Calculated properties

Crystal	Symmetry	Case	Theory	Result	experimental value
ordered W0.5Mo0.5S2	P-6m2	biaxial ε∥ = +1.5%, (0001) plane	GFN1-xTB (tight binding)	energy relative to the unstrained structure 5.036 meV per atom; average of the two in-plane principal stresses (tension taken as positive) 3.037 GPa	-
WSTe	R3m	-	LDA (VWN)	calculated minimum vertical band gap 1.637 eV	-
ordered MgS0.5Se0.5	P4/mmm	-	GGA-PBEsol	average volume per atom 18.8 Å^3/atom	-
NaSbTe2	R-3m	-	HSE06@PBE	calculated minimum vertical band gap 1.493 eV	NaSbTe2 (alloy, Fm-3m): band gap = 0.47 eV